According to LAK, NH4Cl (P-43m) has an elastic constant C33 of 51.1 GPa, an elastic constant C44 of 14.2 GPa and an elastic constant C66 of 14.2 GPa.

According to r²SCAN+rVV10, LiCaAlF6 (P-31c) has an elastic constant C33 of 114 GPa, an elastic constant C44 of 55.9 GPa and an elastic constant C66 of 40.1 GPa.

At the r²SCAN0 level, zircon-type TmPO4 shows an elastic constant C33 of 423 GPa, an elastic constant C44 of 91.5 GPa and an elastic constant C66 of 23.4 GPa. Experimentally, it has a C44 of 67 GPa (zircon, earlier measurement) and a C66 of 16 GPa (zircon, earlier measurement).

According to r²SCAN+U+rVV10, CdI2-type CoBr2 has an elastic constant C33 of 27.2 GPa, an elastic constant C44 of 6.7 GPa and an elastic constant C66 of 24.3 GPa.

At the revPBE level, CrAs (Pnma) shows an elastic constant C33 of 138 GPa, an elastic constant C44 of 47.4 GPa and an elastic constant C66 of 97.7 GPa.

According to RPBE, alpha-BiB3O6 (remark: it relaxed far from the starting structure) has an elastic constant C33 of 117 GPa, an elastic constant C44 of 7.1 GPa and an elastic constant C66 of 61.6 GPa.

According to vdW-DF-cx, Mg2Pb (Fm-3m) has an elastic constant C33 of 67.2 GPa, an elastic constant C44 of 29.3 GPa and an elastic constant C66 of 29.3 GPa. When it is measured, the C44 is 30.9 GPa.

According to PBE, sillenite Bi12SiO20 has an elastic constant C33 of 104 GPa, an elastic constant C44 of 18.5 GPa and an elastic constant C66 of 18.5 GPa. Measurements on it find a C44 of 24.7 GPa (cubic, single crystal, 298 K).

At the B3LYP level, marcasite-type FeSe2 shows an elastic constant C33 of 182 GPa, an elastic constant C44 of 68.4 GPa and an elastic constant C66 of 96.5 GPa.

At the r²SCAN+D3 level, cubic Sc2O3 (Ia-3) shows an elastic constant C33 of 291 GPa, an elastic constant C44 of 93.8 GPa and an elastic constant C66 of 93.8 GPa.

According to r²SCAN+rVV10, LiH (Fm-3m) has an elastic constant C33 of 85.5 GPa, an elastic constant C44 of 51.8 GPa and an elastic constant C66 of 51.8 GPa. Measurements on LiH (Fm-3m) find a C44 of 46.37 GPa (B1, single crystal, 298 K).

According to BEEF-vdW, AlB2-type MgB2 (P6/mmm) has an elastic constant C33 of 268 GPa, an elastic constant C44 of 73.2 GPa and an elastic constant C66 of 185 GPa.

At the PBEsol level, α-Mg3Bi2 shows an elastic constant C33 of 71.3 GPa, an elastic constant C44 of 15.5 GPa and an elastic constant C66 of 14.8 GPa.

According to vdW-DF3-opt2, Pd (Fm-3m) has an elastic constant C33 of 218 GPa, an elastic constant C44 of 71.6 GPa and an elastic constant C66 of 71.6 GPa. In the lab, Pd (Fm-3m) shows a C44 of 71.7 GPa (at room temperature, on a single crystal).

At the revPBE+D3 level, orthorhombic CsPbBr3 shows an elastic constant C33 of 18.3 GPa, an elastic constant C44 of 5.5 GPa and an elastic constant C66 of 6.1 GPa.

At the optB88-vdW level, Bi4Ge3O12 (I-43d) shows an elastic constant C33 of 119 GPa, an elastic constant C44 of 40.3 GPa and an elastic constant C66 of 40.3 GPa. Experiment gives it a C44 of 43.6 GPa (single crystal, 298 K).